Formula	Symmetry	Case	Method	Remark	Result	experimental value
Cu2WS4	-	sheet	HSE	-	theoretical minimum direct energy gap 2.761 eV	-
O₂PbSTi	Pmm2	pressure: 9 GPa	HSE	-	theoretical Eg 0.82 eV	-
magnesium fluoride	Imma	initial space group C2/m	GGA-PBE	without LO-TO splitting	highest phonon wavenumber at q = 0 (without LO–TO splitting) 625 cm^-1	MgF2 (rutile, P42/mnm): highest zone-centre phonon 511.2 cm⁻¹ (single crystal, 300 K, Raman spectroscopy)
wurtzite indium(III) antimonide	-	under uniaxial strain of +2.4% in the [11̄00] direction, other dimensions fixed	PET-OMat-S (machine-learned potential)	-	strain energy 4.241 meV atom⁻¹; uniaxial normal stress (compression negative) 1.495 GPa	-
Sc2GaAlO6	Cm	-1.5% uniaxial strain along [100]	GGA-PBEsol	-	unit-cell parameter a 11.52 Å; unit-cell edge length b 3.114 Å; lattice parameter c 5.847 Å; mass density 4.489 g cm⁻³; mean nearest-neighbor separation 1.910 Å; shortest center-to-vertex distance in the O coordination polyhedron 1.784 Å	-
CoPt2Ni2Si4	P3m1	-	r²SCAN	doubtful: it includes the strain energy of another functional's geometry	E_f -0.30 eV atom⁻¹	-
HfZr3O8	C222	-	mBJ	doubtful	hole effective mass mh* harmonically averaged over directions 2.741 m_0	-
ILiO₆Pb₂	Fm3̄m	-	GGA-PBEsol	-	theoretical minimum direct energy gap 2.531 eV	-
TeSO6	R-3	at 4.5 GPa	GGA-PBEsol	-	unit-cell parameter a 4.593 Å; lattice parameter c 12.20 Å; mass density 5.712 g cm⁻³; mean nearest-neighbor separation 1.695 Å; shortest center-to-vertex distance in the S coordination polyhedron 1.658 Å; distance from S to its farthest first-shell neighbor 1.658 Å	-
HfO₈Ti₂V	P4̄m2	+1.2% (001) biaxial strain	GGA-PBEsol	-	electronic density of states near the Fermi level (within about 0.4 eV) 0.266 states/eV per atom; near-EF spin polarization 78.07 %; max. atomic spin moment ms 0.845 μ_B; strain energy 3.059 meV atom⁻¹; average in-plane normal stress (+ tensile, − compressive) 3.573 GPa	-
MoTe₄V	P6̄m2	-	r²SCAN+rVV10	-	total magnetic moment per atom 0.17 μ_B/atom	-
S₂Se₂SnZr	-	two-dimensional (2D) nanosheet, strained +2.4% along both in-plane axes	GGA-PBE	-	mean nearest-neighbor separation 2.658 Å; thickness between the outermost atoms 3.211 Å; shortest center-to-vertex distance in the Zr coordination polyhedron 2.628 Å; distance from Zr to its farthest first-shell neighbor 2.720 Å	-
Ge₆NbTa₂	C222	-	rSCAN	doubtful: it includes the strain energy of another functional's geometry	E_f -0.26 eV atom⁻¹	-
O₆Sn₅	P2₁/c	under uniaxial strain of +3.6% in the [001] direction, other dimensions fixed	vdW-DF-cx	-	theoretical minimum direct energy gap 1.767 eV	-
Ge4S7Se	P3m1	-	PET-MAD-S 1.6+D3(BJ) (machine-learned potential)	-	bulk modulus 48 GPa	-
HfSe₄Ta	-	two-dimensional (2D) nanosheet, strained +1.5% along both in-plane axes	PBEsol+SOC	-	vacuum work function 4.94 eV	-
Ge₇Si	Amm2	-	GGA-PBE	without LO-TO splitting	highest phonon wavenumber at q = 0 (without LO–TO splitting) 367 cm^-1	-
NiIn2SnO6	P-6m2	-	r²SCAN	doubtful: it includes the strain energy of another functional's geometry	E_f -1.53 eV atom⁻¹	-
selenospinel CuRh₂Se₄	-	+1.6% (001) biaxial strain	r²SCAN	-	electronic density of states near the Fermi level (within about 0.4 eV) 0.459 states/eV per atom; strain energy 4.258 meV atom⁻¹; average in-plane normal stress (+ tensile, − compressive) 2.172 GPa	-
C₂SiTi	P3m1	ε_biax = +1.6% in the (112̄0) plane, all other strains zero	GGA-PBEsol	-	strain energy 6.472 meV atom⁻¹; average in-plane normal stress (+ tensile, − compressive) 6.155 GPa	-
AlGaS₃	C2/m	-	GGA-PBE	-	average electron effective mass 0.17 m_0	-
β-quartz silicon dioxide	-	-2% (0001) biaxial strain	HSE06@PBE	-	theoretical minimum direct energy gap 7.492 eV	unstrained SiO2 (P42/mnm): optical gap 8.75 eV (single crystal, 290 K, optical absorption threshold)
STO	R3m	-	GW (G0W0@PBE)	-	theoretical Eg 3.46 eV	SrTiO3 (Pm-3m): band gap 3.2 eV (bulk)
Mg₃O₄Zn	Cmmm	-	GGA-PBE	-	theoretical Eg 3.17 eV	-
CO₈Si₃	C2	-	GGA-PBEsol	-	lowest zone-centre optic mode frequency (negative when imaginary) 80.57 cm^-1	-
SnBr2	Pnma	-1.2% biaxial strain in the (001) plane	vdW-DF-C09	doubtful	hole effective mass mh* harmonically averaged over directions 0.579 m_0	-
Nb2Si3C3Sn2	P3m1	-	optB88-vdW	-	electronic density of states near the Fermi level (within about 0.2 eV) 0.663 states/eV per atom	-
CuNiMnO4	Cmcm	-	PBE+U	-	total magnetic moment per atom 0.57 μ_B/atom	-
CdSe₂Sn	P4/mmm	under uniaxial strain of +2.4% in the [001] direction, other dimensions fixed	r²SCAN	-	mean nearest-neighbor separation 2.926 Å; shortest center-to-vertex distance in the Se coordination polyhedron 2.926 Å; distance from Se to its farthest first-shell neighbor 2.990 Å	-
AlCMn₃	Pm3̄m	pressure: 10 GPa	DFT-LDA	-	cell volume per atom 10.0 Å3/atom	-
NiRuSi₂	P2₁	-1% (001) biaxial strain	MACE-MPA-0 (machine-learned potential)	-	strain energy 2.346 meV atom⁻¹; average in-plane normal stress (+ tensile, − compressive) -3.146 GPa	-
Nb₂O₈TaTi	Pm	+1.2% (010) biaxial strain	GGA-PBE	-	cell volume per atom 11.9 Å3/atom	-